Calculations on CaC2 (calcium carbide) (I4/mmm) (at 4 GPa) with HSE06 yield a calculated Eg^dir of 3.463 eV.
With r²SCAN, we obtain for Rb2KCs3Te6 (Imm2) a calculated Eg^dir of 1.428 eV.
With B3PW91, we obtain for Ca4TeSF4 (Cmmm) (+2.4% uniaxial strain along [010], other dimensions held) a calculated Eg^dir of 3.976 eV and an optical transition energy (median) of 7.156 eV.
Calculations on NaCl-type strontium oxide (+3% biaxial strain in the (110) plane, other dimensions held) with HSE06 yield a calculated Eg^dir of 4.883 eV, a hole effective mass mh* harmonically averaged over directions of 0.942 m_0, a strain energy per atom of 20.59 meV/atom and a mean in-plane stress σ∥ (positive = tensile) of 6.069 GPa. In experiments on unstrained SrO (NaCl structure, Fm-3m), the smallest direct gap is 5.79 eV (2 K, at X).
With SCAN, we obtain for Si3Ge7 (I-4m2) a calculated Eg^dir of 0.540 eV.
Calculations on LuLaRb2Te4 (P2/m) with WC yield a calculated Eg^dir of 1.423 eV.
With HSEsol, we obtain for Hf2Se5S (Pm) a calculated Eg^dir of 1.268 eV.
Calculations on CBrAs (R3m) (-0.5% biaxial strain in the (0001) plane) with TASK yield a calculated Eg^dir of 4.051 eV.
Calculations on K3AlF6 (Fm-3m) (started as Immm) with SOGGA yield a calculated Eg^dir of 6.428 eV.
With r2SCANh, we obtain for PbCuLa3Se7 (P6_3) a calculated Eg^dir of 1.184 eV.
With r2SCAN+D3(BJ), we obtain for Cs3AuGe4 (Pmmn) a calculated Eg^dir of 1.195 eV.
Calculations on anatase (titanium dioxide) (-2% biaxial strain in the (001) plane) with PBE0 yield a calculated Eg^dir of 4.967 eV. Experimentally, unstrained TiO2 (anatase, I41/amd) has a smallest direct gap of 3.5 eV.
With r²SCAN, we obtain for TiCu2MgO4 (I-4) a calculated Eg^dir of 0.681 eV.
Calculations on MgB4 (magnesium tetraboride) (Pnma) (+3.6% biaxial strain in the (001) plane) with MS-PBEl yield a calculated Eg^dir of 0.537 eV.
Calculations on MgLa2BaS5 (I4/mcm) (-2% uniaxial strain along [110]) with r²SCAN yield a calculated Eg^dir of 1.806 eV.
With HSE06, we obtain for Sn2CaTe3 (P-3m1) (+2% biaxial strain in the (0001) plane, other dimensions held) a calculated Eg^dir of 1.008 eV, a hole effective mass mh* harmonically averaged over directions of 0.172 m_0, a strain energy per atom of 7.254 meV/atom and a mean in-plane stress σ∥ (positive = tensile) of 1.745 GPa.
Calculations on C14H10N2 (P2_1/c) (at 1 GPa) with B3PW91 yield a calculated Eg^dir of 3.775 eV.
Calculations on rock-salt YN (Fm-3m) (+2% uniaxial strain along [001]) with GLLB-SC yield a calculated Eg^dir of 1.898 eV. In the lab, unstrained YN (Fm-3m) shows a smallest direct gap of 1.45 eV (powder, optical absorption edge).
With HSE06, we obtain for SnCs2Br4I2 (I4/mmm) (on the lattice of Cs2SnCl4I2) a calculated Eg^dir of 1.690 eV. Measurements on SnCs2Br4I2 (alloy, Fm-3m) find a band gap of 1.63 eV (film, from diffuse reflectance spectra).
With HSE06, we obtain for 3R delafossite CuYO2 (-2.4% biaxial strain in the (10-10) plane) a calculated Eg^dir of 3.989 eV, a strain energy per atom of 16.02 meV/atom and a mean in-plane stress σ∥ (positive = tensile) of -6.906 GPa.
Calculations on Sc2S3 (R-3m) with MS2 yield a calculated Eg^dir of 2.643 eV. In experiments on Sc2S3 (Fddd), the band gap is 2.8 eV.
With HSE06+D3, we obtain for alpha-KrF2 (I4/mmm) (at 2 GPa) a calculated Eg^dir of 5.431 eV.
Calculations on Sn3CdO4 (I4mm) with DD-RSH-CAM yield a calculated Eg^dir of 1.932 eV.
With rVV10, we obtain for C8H8Br4 (P2_1/c) (at 1.5 GPa) a calculated Eg^dir of 2.992 eV.